## rutile-type palladium difluoride
SevenNet-l3i5 (machine-learned potential) results
remark: doubtful: it relaxed to a cell whose proportions differ from the given one's by over 8%
formation energy: -1.1 eV atom⁻¹
measured: formation enthalpy = -495 kJ/mol (at 298 K, by solution calorimetry)

## tetragonal SrRhGa in P4/nmm, #129
r2SCAN+SOC results
remark: doubtful: it includes the strain energy of another functional's geometry
formation energy: -0.7 eV atom⁻¹

## rhombohedral Ta5Ni8 in R-3m, #166
optB88-vdW results
remark: doubtful: it includes the strain energy of another functional's geometry
formation energy: -0.3 eV atom⁻¹

## trigonal ZrNbCGe in P-3m1, #164
r2SCAN results
formation energy: -0.8 eV atom⁻¹

## D019 WIr3
PET-OMAD-S (machine-learned potential) results
formation energy: -0.4 eV atom⁻¹

## orthorhombic Pb4CdS5 in Immm, #71
rev-vdW-DF2 results
remark: doubtful: it includes the strain energy of another functional's geometry
formation energy: -0.7 eV atom⁻¹

## orthorhombic In3GaAs4 in Amm2, #38
HSE06 results
formation energy: -0.3 eV atom⁻¹

## wurtzite-stannite Ag2HgSnSe4
MS-PBEl results
remark: doubtful: it includes the strain energy of another functional's geometry
formation energy: -0.2 eV atom⁻¹

## tetragonal Hf2WSi2 in P4/mbm, #127
SevenNet-l3i5 (machine-learned potential) results
formation energy: -0.7 eV atom⁻¹

## tetragonal Y5IrZn4 in P4/mmm, #123
LDA results
remark: doubtful: it includes the strain energy of another functional's geometry
formation energy: -0.4 eV atom⁻¹

## monoclinic Pd6Ni2AgSn3 in C2/m, #12
TM results
remark: doubtful: it includes the strain energy of another functional's geometry
formation energy: -0.4 eV atom⁻¹

## columbite-type stannic oxide
r2SCAN+D3(BJ)-ATM results
formation energy: -1.9 eV atom⁻¹
measured: SnO2 (rutile, P42/mnm): formation enthalpy = -138.8 kcal/mol

## cubic HfNbMnCo in F-43m, #216
HSE06 results
remark: doubtful: it includes the strain energy of another functional's geometry
formation energy: 0.1 eV atom⁻¹

## monoclinic In3GaAl2As5P in Cm, #8
HSE06 results
formation energy: -0.5 eV atom⁻¹

## orthorhombic Ag2SnS2Te in Cmc2_1, #36
PBEsol results
formation energy: -0.2 eV atom⁻¹

## Cu5Zn2Al in I4/mmm
PBEsol results
formation energy: -0.1 eV atom⁻¹